{"formula": "hexagonal CsLiTe2", "sg": "P63/mmc, No. 194", "case": "at 1.5 gigapascals", "xc": "r2SCAN", "remark": "without LO-TO splitting", "top zone-centre optical mode [1/cm]": 210}
{"formula": "tetragonal Hg2SeTe", "sg": "P-4m2, No. 115", "case": "at the lattice parameters of Cd2SeTe", "xc": "PBE+D4", "remark": "without LO-TO splitting", "top zone-centre optical mode [1/cm]": 157}
{"formula": "orthorhombic hafnium germanate", "sg": "Cmmm, No. 65", "case": "at the lattice parameters of TiGeO4", "xc": "PBE", "remark": "without LO-TO splitting", "top zone-centre optical mode [1/cm]": 888}
{"formula": "rhombohedral SrCaF4", "sg": "R-3m, No. 166", "xc": "PBE", "remark": "without LO-TO splitting", "top zone-centre optical mode [1/cm]": 312}
{"formula": "tetragonal Hf4CN2", "sg": "I-4m2, No. 119", "xc": "PET-OMat-S (machine-learned potential)", "remark": "without LO-TO splitting", "top zone-centre optical mode [1/cm]": 583}
{"formula": "GaAlSb2", "sg": "P3m1", "xc": "PBEsol", "remark": "without LO-TO splitting", "top zone-centre optical mode [1/cm]": 316}
{"formula": "tetragonal ScInN2", "sg": "P4/nmm, No. 129", "xc": "PET-OMAD-S (machine-learned potential)", "remark": "without LO-TO splitting", "top zone-centre optical mode [1/cm]": 581}
{"formula": "Si3GeO8", "sg": "C2", "xc": "PBEsol", "remark": "without LO-TO splitting", "top zone-centre optical mode [1/cm]": 1163}
{"formula": "monoclinic InB4Sb5", "sg": "Cm, No. 8", "xc": "SevenNet-l3i5 (machine-learned potential)", "remark": "without LO-TO splitting", "top zone-centre optical mode [1/cm]": 535}
{"formula": "fluorite-type cobalt disilicide", "case": "uniaxially strained by +0.5% along [111]", "xc": "PBEsol", "remark": "without LO-TO splitting", "top zone-centre optical mode [1/cm]": 344}
{"formula": "trigonal CrMoN2", "sg": "P-3m1, No. 164", "xc": "PBEsol", "remark": "without LO-TO splitting", "top zone-centre optical mode [1/cm]": 649}
{"formula": "rhombohedral lithium hexafluoroarsenate", "sg": "R-3, No. 148", "case": "uniaxially strained by -3% along [11-20]", "expt.": "unstrained LiAsF6 (R-3): highest zone-centre phonon = 712 cm⁻¹ (powder, infrared absorption)", "xc": "PBEsol", "remark": "without LO-TO splitting", "top zone-centre optical mode [1/cm]": 669}
{"formula": "tetragonal DyTiSi", "sg": "P4/nmm, No. 129", "xc": "MACE-MPA-0 (machine-learned potential)", "remark": "without LO-TO splitting", "top zone-centre optical mode [1/cm]": 289}
{"formula": "xenotime YPO4", "sg": "I41/amd", "expt.": "highest zone-centre phonon = 1058 cm⁻¹ (Raman)", "xc": "PBE", "remark": "without LO-TO splitting", "top zone-centre optical mode [1/cm]": 1011}
{"formula": "Al3P2As", "sg": "Pmm2", "case": "+2.4% shear strain between [001] and [100]", "xc": "PET-MAD-S 1.6 (machine-learned potential)", "remark": "without LO-TO splitting", "top zone-centre optical mode [1/cm]": 461}
{"formula": "tetragonal BaAl2ZrO6", "sg": "P4/mmm, No. 123", "xc": "MACE-MPA-0 (machine-learned potential)", "remark": "without LO-TO splitting", "top zone-centre optical mode [1/cm]": 831}
{"formula": "half-Heusler LuNiBi", "sg": "F-43m", "case": "-1.5% biaxial strain in the (001) plane", "xc": "r2SCAN", "remark": "without LO-TO splitting", "top zone-centre optical mode [1/cm]": 187}
{"formula": "tetragonal Ag2Cd", "sg": "I4/mmm, No. 139", "case": "+1.5% biaxial strain parallel to (001)", "xc": "PBEsol", "remark": "without LO-TO splitting", "top zone-centre optical mode [1/cm]": 138}
{"formula": "orthorhombic Sr2ZrSnO6", "sg": "Amm2, No. 38", "xc": "rigid-ion Morse (force field)", "remark": "doubtful; without LO-TO splitting", "top zone-centre optical mode [1/cm]": 918}
{"formula": "rhombohedral YScIn2N4", "sg": "R-3m, No. 166", "xc": "PBEsol", "remark": "without LO-TO splitting", "top zone-centre optical mode [1/cm]": 578}
{"formula": "Ga2SeTe2", "case": "sheet, at the lattice parameters of Sb2SeTe2", "xc": "PET-OMAD-S (machine-learned potential)", "remark": "without LO-TO splitting", "top zone-centre optical mode [1/cm]": 183}
{"formula": "chalcopyrite magnesium silicon nitride", "case": "ε = +3% along [110], all other strain components zero", "expt.": "unstrained MgSiN2 (wurtzite-derived orthorhombic, Pna21): highest zone-centre phonon = 1026 cm⁻¹ (powder, Raman)", "xc": "PBEsol", "remark": "without LO-TO splitting", "top zone-centre optical mode [1/cm]": 842}
{"formula": "rhombohedral Hf4TiCN4", "sg": "R3m, No. 160", "xc": "SevenNet-l3i5 (machine-learned potential)", "remark": "without LO-TO splitting", "top zone-centre optical mode [1/cm]": 585}
{"formula": "Heusler LiPd2Ge", "xc": "PBE+rVV10L", "remark": "without LO-TO splitting", "top zone-centre optical mode [1/cm]": 391}
{"formula": "molybdenum diselenide", "case": "sheet, +0.5% in-plane uniaxial strain perpendicular to the shortest lattice vector", "xc": "PBE", "remark": "without LO-TO splitting", "top zone-centre optical mode [1/cm]": 341}
{"formula": "trigonal InAlN2", "sg": "P3m1, No. 156", "case": "uniaxially strained by +1% along [0001]", "xc": "PET-OMat-S (machine-learned potential)", "remark": "without LO-TO splitting", "top zone-centre optical mode [1/cm]": 684}
{"formula": "orthorhombic HgCdSeTe", "sg": "Pmm2, No. 25", "xc": "PBE+D3", "remark": "without LO-TO splitting", "top zone-centre optical mode [1/cm]": 173}
{"formula": "tetragonal HgZnTe2", "sg": "P-4m2, No. 115", "case": "uniaxially strained by -1.5% along [001]", "xc": "Stillinger-Weber (force field)", "remark": "without LO-TO splitting", "top zone-centre optical mode [1/cm]": 261}
{"formula": "trigonal Ge3Sn", "sg": "P3m1, No. 156", "xc": "PBEsol", "remark": "without LO-TO splitting", "top zone-centre optical mode [1/cm]": 271}
{"formula": "Pb2Si", "sg": "Imm2", "xc": "PET-OMAD-S (machine-learned potential)", "remark": "without LO-TO splitting", "top zone-centre optical mode [1/cm]": 281}
{"formula": "orthorhombic SiGe", "sg": "Ama2, No. 40", "case": "uniaxially strained by -1.6% along [100]", "expt.": "Si0.5Ge0.5 (diamond-type random alloy, Fd-3m): highest zone-centre phonon = 490 cm⁻¹ (film, 300 K, Raman scattering)", "xc": "r2SCAN", "remark": "without LO-TO splitting", "top zone-centre optical mode [1/cm]": 487}
{"formula": "PtNiAl2", "sg": "P4/mmm", "case": "+3.38% shear strain between [010] and [001]", "xc": "CHGNet 0.3.0 (machine-learned potential)", "remark": "without LO-TO splitting", "top zone-centre optical mode [1/cm]": 329}